DFT results

Task: estimate the r²SCAN result for rubidium sodium niobium oxide (Rb6Na2Nb2O9) (P-1).
Answer: magnetic moment 0.00 μB per atom

Q: What does PBEsol give for actinium copper silicide (AcCuSi) (P6_3/mmc) (face: (0 0 1))?
A: The mean surface energy of the equilibrium shape is 1.07 J/m², the flatness of the equilibrium shape is 1.07, the elongation of the equilibrium shape is 1, the sphericity of the equilibrium shape is 0.91, the formation energy of a 5 nm particle is -0.343 eV per atom and the share of the equilibrium shape on {001} is 2 %.

Task: estimate the r²SCAN result for sodium molybdenum oxide (Na2MoO4) (Cmcm).
Answer: density 3.29 g/cm³ and cohesive energy 4.94 eV/atom
Experiment gives Na2MoO4 (Fd-3m) a density of 3.5 g/cm³.

Task: estimate the r²SCAN result for strontium yttrium oxide (SrY2O4) (Fd-3m) (gap: G0W0, wavelength: 589, thickness: 500).
Answer: computed Kane energy of the transition across the least direct gap 3.92 eV

Task: estimate the r²SCAN result for Ba5Ta2O10 (C2/m).
Answer: computed least direct gap 3.19 eV

Task: estimate the r²SCAN result for manganese gallium germanide (MnGaGe) (P4/nmm).
Answer: magnetic moment 0.00 μB per atom
In experiments on it, the saturation moment per atom is 0.5533 μB (4.2 K, saturation magnetization).

Q: What does HSE06 give for sodium barium tin telluride (Na2BaSnTe4) (I-42m)?
A: The computed least direct gap is 1.13 eV.

Task: estimate the VASP (PBEsol with hybrid band edges) result for BAs doped to 10^18.78 cm⁻³ with beryllium, grown at 900 °C in 10^−1 bar of hydrogen with the anion chemical potential a fraction 0.5 of the way from the anion-poor to the anion-rich limit, and subsequently annealed at 700 °C (remark: in holes, at the solubility limit).
Answer: log10 of the doping limit per cm³ 19.22

Q: What does our DFT code (r2SCAN) give for Ga-doped Ge with a doping level of 10^20 cm⁻³ and a growth temperature of 700 °C (remark: an upper limit)?
A: The log10 of the compensating charge per cm³ is 12.

Task: estimate the r²SCAN result for BiCd2O2(PO4) (P212121).
Answer: volume 14.2 Å³ per atom

Task: estimate the r²SCAN result for actinium palladium germanide (AcPd2Ge2) (I4/mmm).
Answer: formation energy -0.85 eV per atom

Task: estimate the r2SCAN+rVV10 result for Ba3In2O5I2 (I4/mmm).
Answer: volume 21.7 Å³ per atom